First-principles data

TaIrSi (space group Pnma) | HSE06 hybrid DFT | elastic Debye temperature: 422.3 K
GeClBr (space group C2/m) | DFT-LDA (remark: doubtful: it relaxed to a cell whose proportions differ from the given one's by over 8%) | mean electron mass: 0.40 m_e
Ga2Al3O8 (space group C2/m), -0.5% uniaxial strain along [100] | SG4 | density of states within about 0.4 eV of the Fermi level: 0.389 states/eV per atom
Nb4GaS8 (space group F-43m) | vdW-DF-cx | density of states within about 0.4 eV of the Fermi level: 0.516 states/eV per atom
SnPbTi2O6 (space group Amm2) | MACE-MPA-0 (machine-learned potential) | energy of formation: -2.44 eV/atom
GdAuOS (space group Cmme) | SevenNet-0 (machine-learned potential) | lowest optical phonon at the zone centre (negative if imaginary): 28.69 cm⁻¹
B2 RhTi (space group Pm-3m) | DFT (PBEsol) | volume: 14.6 Å³/atom; vs measured: RhTi (P4/mmm): volume = 14.95 Å³/atom (diffraction)
SiH3Cl (space group Cmc21) | rVV10 | energy of formation: -0.38 eV/atom